Computed values

crystal	symmetry	system	theory	remark	result	expt.
tetragonal lithium metatantalate	P4/mbm	-	DFT-PBEsol	-	directionally averaged hole effective mass (harmonic mean) 1.758 m₀; G$_{H}$ 106.8 GPa; Hill-averaged Young's modulus 262.1 GPa; single-crystal elastic constant C11 255.3 GPa; single-crystal elastic constant C12 115.1 GPa; single-crystal elastic constant C13 51.47 GPa	LiTaO3 (R3c): Young's modulus 200 GPa (approximate value); LiTaO3 (trigonal, R3c): shear modulus 92.02 GPa (298 K, Hill average of measured adiabatic single-crystal elastic constants)
L12 Ni$_{3}$Fe	Pm$\bar{3}$m	+2% biaxial strain in the (001) plane	DFT (LDA)	doubtful	mean carrier speed at the Fermi energy 2.661 10⁵ m/s	-
TaN	P63/mmc	-	DFT-PBE	-	cell volume per atom 11 A^3/atom	volume 9.89 Å³/atom (diffraction)
tetragonal Bi1 Br1 O4 Sb1 Y1	I4/mmm	+1.5% biaxial strain in the (001) plane	HSE06@PBE	-	calculated lowest direct bandgap 2.467 eV	-
tetragonal Cl6 Cs2 Pb1 Sn1	P4/mmm	-	PET-OMAD-S (machine-learned potential)	-	formation energy -1.5 eV per atom	-
trigonal As1 Ge2 Sb1 Te5	P3m1	-	HSEsol	doubtful: the step to a band edge, which was taken from another method's bands, may not hold here	calculated lowest direct bandgap 0.418 eV	-
rhombohedral Hf4 N7 Zr3	R$\bar{3}$m	-	rev-vdW-DF2	-	electronic density of states near the Fermi level (within about 0.4 eV) 0.305 states/eV per atom	-
tetragonal Hf1 O6 Pb2 Ti1	P4/mmm	-	DFT-PBE	-	avg. NN distance r$_{NN}$ 2.163 angstrom; a-axis lattice constant 4.093 angstrom; lattice parameter c 8.086 angstrom; mean distance d$_{avg}$ of the 6 nearest atoms from the Hf site 2.069 angstrom	-
tetragonal Bi1 Br1 O4 Sc2	P4/mmm	-	DFT-r2SCAN	-	calculated lowest direct bandgap 2.665 eV	-
tetragonal Cs1 I6 Na1 Pb2	P4/mmm	-	DFT-PBEsol	-	a-axis lattice constant 6.240 angstrom; lattice parameter c 12.48 angstrom; D$_{calc}$ 4.549 g/cm³; avg. NN distance r$_{NN}$ 3.366 angstrom	-
Pd2 S2 Se1 Te1	-	two-dimensional crystal, +1% biaxial strain in its plane	PBE0@PBE	doubtful	EA 3.9 eV	-
cubic Al1 As4 B3	P$\bar{4}$3m	-3% biaxial strain in the (001) plane	GFN1-xTB (tight binding)	-	cell volume per atom 15 A^3/atom	-
monoclinic disilver telluride	-	-	DFT-r2SCAN	-	bulk modulus B 58 GPa	bulk modulus 66.48 GPa (monoclinic beta-Ag2Te, powder, 300 K, high-pressure XRD)
TaReSe3Te	P3m1	-	PET-OMat-S (machine-learned potential)	doubtful: it includes the strain energy of another functional's geometry	formation energy -0.3 eV per atom	-
cubic aluminium antimonide	F$\bar{4}$3m	+1.6% uniaxial strain along [110]	PET-MAD-S 1.6 (machine-learned potential)	-	cell volume per atom 30 A^3/atom	unstrained AlSb (F-43m): volume 28.86 Å³/atom (diffraction)
tetragonal Be2 Ca1 Ge2	P4/nmm	-	DFT-r2SCAN	-	calculated E$_{g}$ 0.0 eV	-
monoclinic C1 O8 Si2 Sn1	C2	+1.5% biaxial strain in the (010) plane	CHGNet 0.3.0 (machine-learned potential)	-	energy difference ΔE with respect to the unstrained lattice 1.015 meV per atom; average in-plane normal stress (+ tensile, − compressive) 0.860 GPa	-
rhombohedral Cr1 Li2 Na6 O6	R$\bar{3}$	-	DFT-r2SCAN	-	net magnetic moment μ 0.1 Bohr magnetons per atom	-
monoclinic Ag1 Al5 Au1 Cu3	Cm	-3% biaxial strain in the (100) plane	DFT-PBE	-	calculated E$_{g}$ 0.0 eV	-
orthorhombic magnesium germanium nitride	Pna2$_{1}$	-	DFT (LDA)	doubtful: it includes the strain energy of another functional's geometry	formation energy -0.9 eV per atom	-
triclinic Al1 Ga1 N3 Y1	P1	-	revPBE	-	directionally averaged hole effective mass (harmonic mean) 1.249 m₀	-
monoclinic Cr2 Na1 S4	P2/m	-	DFT-HSE06	-	maximum local spin moment 2.787 Bohr magnetons	-
orthorhombic Ge1 Se4 Sn1	Cmmm	-	DFT-PBEsol	-	lowest zone-centre optic mode frequency (negative when imaginary) -83.33 1/cm	-
LaS	Fm-3m	on the lattice of LaSe	DFT-r2SCAN	-	bulk modulus B 48 GPa	unstrained LaS (Fm-3m): bulk modulus 89 GPa